PBE+D3(BJ) run on SbVBr8 in P2 finished: lattice constant a = 6.423 Å, lattice constant b = 7.649 Å, lattice constant c = 6.563 Å, density = 4.411 g/cm³, mean distance to the nearest neighbour = 2.481 Å, β of the conventional cell = 108.6 °
DFT-PBEsol run on ordered Ge0.25Si0.75O2 in C2 finished: hole mass (harmonic mean over directions) = 2.406 m_e
HSE06@PBE run on Al3BN4 in P3m1, at a pressure of 2 GPa finished: theoretical band gap = 5.97 eV
rigid-ion Morse (force field) run on CoNi5O6 in P-3m1 (remark: without LO-TO splitting) finished: highest zone-center phonon frequency = 717 cm⁻¹
DFT-PBE run on Ta2CoCu in Amm2 finished: volume = 14.8 Å³ per atom
SevenNet-l3i5 (machine-learned potential) run on CuAuGa2Se4 in I-4 finished: elastic constant C44 = 20.54 GPa, Poisson's ratio (Hill average) = 0.367, longitudinal speed of sound in a polycrystal = 3.576 km/s, transverse speed of sound in a polycrystal = 1.638 km/s, elastic Debye temperature = 190.2 K
vdW-DF2 run on BC8 silicon (remark: doubtful) finished: elastic Debye temperature = 642.2 K [experiment: Debye temperature 517 K (polycrystal, calorimetric, low-temperature heat capacity)]
LDA+SOC run on ordered In0.25Ga0.75Se0.75S0.25 in P3m1 finished: hole mass (harmonic mean over directions) = 0.211 m_e
DFT-PBEsol run on Fe7Co4Ni3 in P4/mmm, -2.25% uniaxial strain along [001], other dimensions held finished: net magnetic moment = 1.96 μB per atom
PET-OMat-S (machine-learned potential) run on Ir3VZr2Si3 in Amm2 finished: volume = 15.5 Å³ per atom
DFT (LDA) run on ordered PbS0.5Se0.5 in Pmmn, at a pressure of 1.5 GPa finished: volume = 25.2 Å³ per atom
PET-MAD-S 1.6 (machine-learned potential) run on α-NaVO3 in C2/c, +2% biaxial strain in the (001) plane finished: energy relative to the unstrained cell = 1.979 meV/atom, mean in-plane stress, positive in tension = 1.095 GPa